Simulation summary

With PBE, we obtain for tetragonal NaC (sodium carbide) (space group I4₁/acd) a unit-cell edge length a of 6.781 angstrom, a lattice parameter c of 12.63 angstrom, a crystallographic density D_x of 1.601 g/cm^3, an average nearest-neighbor distance ⟨d_NN⟩ of 1.939 angstrom, a shortest C–X distance (X in the first shell) of 1.263 angstrom and a longest C–neighbour distance in the first coordination sphere of 1.263 angstrom. As measured, NaC (I41/acd) has a = 6.752, c = 12.637 Å (10 K, powder X-ray diffraction) and a density of 1.575 g/cm³ (tetragonal).

Calculations on monoclinic Cu₂ScAlO₄ (space group P2/m) with LDA yield an atomic volume of 10.9 A^3/atom.

With PBEsol, we obtain for trigonal ordered HgS₀.₅Te₀.₅ (space group P3m1) (+1% strain applied along the [0001] axis) a unit-cell edge length a of 4.367 angstrom, a lattice parameter c of 7.276 angstrom, a crystallographic density D_x of 7.752 g/cm^3, an average nearest-neighbor distance ⟨d_NN⟩ of 2.622 angstrom, a shortest Te–X distance (X in the first shell) of 2.774 angstrom and a longest Te–neighbour distance in the first coordination sphere of 2.820 angstrom.

Calculations on trigonal Ba₂SrO₃ (space group P-3m1) with PBEsol yield a theoretical direct band gap of 2.270 eV.

With PBEsol, we obtain for tetragonal ordered Sc₀.₅Al₀.₅N (space group P4/mmm) an average electron effective mass of 0.20 m₀.

With HSE06, we obtain for cubic K₂ScBO₄ (space group F-43m) a theoretical direct band gap of 4.426 eV.

Calculations on B20 CoGe (space group P213) with PBEsol0 yield a theoretical bandgap energy of 0.00 eV. Experiment gives it a band gap of 0 eV (metallic, no gap).

With PBEsol, we obtain for orthorhombic Nb₃MoRu₄ (space group Pmmm) (external pressure of 20 GPa) a theoretical bandgap energy of 0.00 eV.

With LDA, we obtain for rhombohedral ordered Ge₀.₇₅Si₀.₂₅O₂ (space group R-3) a theoretical bandgap energy of 1.90 eV.

With GLLB-SC, we obtain for a sheet of Hf2SnS3Se3 (+3% biaxial strain in its plane) a theoretical direct band gap of 1.653 eV.

Calculations on monoclinic Ba₂LaNbO₆ (space group C2/m) (under biaxial strain of +1.5% in the (010) plane) with PBEsol (remark: doubtful) yield a hole effective mass (harmonic mean over directions) of 3.076 m₀.

Calculations on monoclinic ordered GeSe₀.₃₇₅Te₀.₆₂₅ (space group Cm) (under biaxial strain of +3% in the (001) plane) with LDA (remark: doubtful: the gap is so narrow that the bands may be crossed or inverted) yield a theoretical bandgap energy of 0.08 eV.

Calculations on hexagonal LaMn₃Si₂ (space group P6/mmm) (collinear AFM, moments changing sign from one (0001) plane to the next) with WC yield a magnetization M of 0.00 Bohr magnetons per atom.

Calculations on hexagonal Pd₄GeTi (space group P-6m2) (external pressure of 9 GPa) with MACE-MPA-0 (machine-learned potential) yield an atomic volume of 14.6 A^3/atom.

With SevenNet-l3i5 (machine-learned potential), we obtain for TiCoSi4 (space group Amm2) a compression modulus of 137 GPa.

With GLLB-SC, we obtain for orthorhombic ordered YTa₀.₅Nb₀.₅O₄ (space group C222) (external pressure of 3 GPa) a theoretical direct band gap of 4.506 eV.